Computed values

According to DFT (PBEsol), FeCo₂Pd (Pmm2) has a formation energy of 0.08 eV/atom.
Experiment gives LiAl (Fd-3m) a = 6.367 Å (NaTl type, 300 K) and a density of 1.725 g/cm³ (δ, cubic). According to DFT (PBEsol), β-LiAl (Fd-3m) has a lattice constant a of 6.321 Å, a density of 1.785 g/cm³ and a mean distance to the nearest neighbour of 2.737 Å.
At the DFT-LDA level, CuGaCr₂Se₆ (R3) (+1% [0001] uniaxial strain) shows a density of states within about 0.2 eV of the Fermi level of 0.346 states/eV per atom, a spin polarisation near the Fermi level of 49.85 % and a largest spin moment on one atom of 2.304 μB.
At the DFT-LDA level, Cd2ZnSTe2 (Imm2) (+2% biaxial strain in the (001) plane) shows a volume of 27.7 Å³/atom.
According to DFT (PBEsol), Cu₂Cd₃Sn₃O₈ (C2) has an electron effective mass of 0.53 m_e.
According to DFT (PBEsol), TiNiSi₂ (P4/mmm) (-2% biaxial strain parallel to (001)) has a volume of 12.2 Å³/atom.
Experiment gives unstrained BN (P-6m2) an optical gap of 6.04 eV (deep-UV cryogenic micro-photoluminescence of the exciton). According to HSE03, BN (P6̄m2) (+1.5% shear, axes [11̄00] and [0001]) has a calculated band gap of 5.43 eV.
At the DFT (PBEsol) level, VHfSi₂ (P2₁/m) shows a volume of 14.9 Å³/atom.
At the DFT (PBEsol) level, Ga₄AlN₅ (I4̄) shows a formation energy of -0.80 eV/atom.
At the HSE06@PBE level, MgZnGe₂O₆ (Pmc2₁) shows a calculated band gap of 3.83 eV.
In the lab, MoTe2 (P63/mmc) shows a volume of 24.96 Å³/atom (diffraction). At the optB88-vdW level, 3R-MoTe₂ shows a volume of 26.3 Å³/atom.
Experimentally, MnHg (Pm-3m) has a formation enthalpy of -1 kcal/mol. At the PET-OMat-S (machine-learned potential) level, CsCl-type MnHg (Pm-3m) shows a formation energy of 0.31 eV/atom.
According to r2SCAN meta-GGA, MgZnP₂C₂ (Pmm2) (remark: doubtful) has a density of states within about 0.2 eV of the Fermi level of 0.205 states/eV per atom.
At the revPBE level, TaIrO₄ (Cmmm) shows a volume of 11.6 Å³/atom.
At the PW91 level, CuAu-I-type Ga₂AsSb shows a volume of 27.3 Å³/atom.
At the DFT (PBE) level, RhAuSn₂ (P3̄m1) shows a volume of 21.3 Å³/atom.
At the DFT (PBEsol) level, FePt2Ni (Pmmm) (+1.2% uniaxial strain along [001]) shows a density of states within about 0.2 eV of the Fermi level of 1.085 states/eV per atom, a mean Fermi velocity of 3.104 10⁵ m/s, a spin polarisation near the Fermi level of -28.57 %, a largest spin moment on one atom of 2.949 μB, an energy relative to the unstrained cell of 1.623 meV/atom and a uniaxial stress, positive in tension of 3.281 GPa.
According to GFN1-xTB (tight binding), Ti (P6/mmm) (+0.5% [112̄0] uniaxial strain) has an energy relative to the unstrained cell of 0.393 meV/atom and a uniaxial stress, positive in tension of 0.799 GPa.
According to WC, ScInGa₂O₆ (P3m1) (+1% biaxial strain parallel to (0001)) has an electron effective mass of 0.23 m_e.
According to PBE+U, MgMn₉Zn₂O₁₆ (C2) has a largest spin moment on one atom of 4.560 μB.
According to r2SCAN meta-GGA, Pb2FeGe2O7 (P-421m) has a largest spin moment on one atom of 3.600 μB.
Experiment gives Cs2SiF6 (Fm-3m) a formation enthalpy of -2801 kJ/mol (298 K). At the PET-MAD-S 1.6 (machine-learned potential) level, Cs₂SiF₆ (Fm3̄m) shows a formation energy of -3.45 eV/atom.
According to BLYP, TlCuTiN2 (P-4m2) has a volume of 17.9 Å³/atom.
According to SevenNet-l3i5 (machine-learned potential), ScGaN2 (R-3m) has a volume of 10.7 Å³/atom.